DFT results

DFT-r2SCAN run on B3AlSb4 (space group Amm2) finished: lattice parameter a = 3.869 Å, b-axis length = 7.828 Å, c-axis lattice parameter = 11.11 Å, theoretical density = 5.393 g/cc, ⟨dNN⟩ = 2.341 Å
rVV10 run on C₃₀H₁₂O₄ (space group P1̄), at 2 GPa finished: lattice parameter a = 8.650 Å, b-axis length = 9.216 Å, c-axis lattice parameter = 11.50 Å, theoretical density = 1.817 g/cc, ⟨dNN⟩ = 1.221 Å, shortest bond length from C to its first coordination sphere = 1.082 Å; vs measured: C30H12O4 (P-1): a = 8.91, b = 9.404, c = 11.968 Å (single crystal, 100 K, synchrotron single-crystal X-ray diffraction, on the paper's own axes)
DFT-r2SCAN run on Pd6In (space group R-3) finished: lattice parameter a = 11.67 Å, c-axis lattice parameter = 2.796 Å, theoretical density = 11.38 g/cc, ⟨dNN⟩ = 2.691 Å
DFT-r2SCAN run on ordered PbSe₀.₆Te₀.₄ (space group C2/m), at 1.5 GPa finished: lattice parameter a = 14.68 Å, b-axis length = 4.429 Å, c-axis lattice parameter = 10.81 Å, theoretical density = 8.291 g/cc, ⟨dNN⟩ = 3.090 Å, average distance from the Pb site to its 6 nearest neighbors = 3.131 Å
DFT-r2SCAN run on AlMo5 (space group Cmmm), +0.75% biaxial strain in the (010) plane finished: lattice parameter a = 4.461 Å, b-axis length = 9.332 Å, c-axis lattice parameter = 4.492 Å, theoretical density = 9.000 g/cc, ⟨dNN⟩ = 2.685 Å, shortest bond length from Mo to its first coordination sphere = 2.637 Å
DFT-r2SCAN run on Hf₅TaVC₃ (space group P3m1), at 3 GPa finished: lattice parameter a = 3.189 Å, c-axis lattice parameter = 17.86 Å, theoretical density = 12.25 g/cc, ⟨dNN⟩ = 2.324 Å, shortest bond length from C to its first coordination sphere = 2.157 Å, longest center-to-vertex distance in the C coordination polyhedron = 2.312 Å
DFT-r2SCAN run on Ag₂CdZn₃Ga₂S₈ (space group P1), -1.5% uniaxial strain along [010] finished: lattice parameter a = 6.437 Å, b-axis length = 6.581 Å, c-axis lattice parameter = 7.970 Å, theoretical density = 4.526 g/cc, ⟨dNN⟩ = 2.332 Å, shortest bond length from Cd to its first coordination sphere = 2.515 Å
DFT-r2SCAN run on TaNbB₃ (space group Amm2), +1% uniaxial strain along [010] finished: lattice parameter a = 3.114 Å, b-axis length = 3.335 Å, c-axis lattice parameter = 19.40 Å, theoretical density = 10.10 g/cc, ⟨dNN⟩ = 2.047 Å, shortest bond length from Nb to its first coordination sphere = 2.371 Å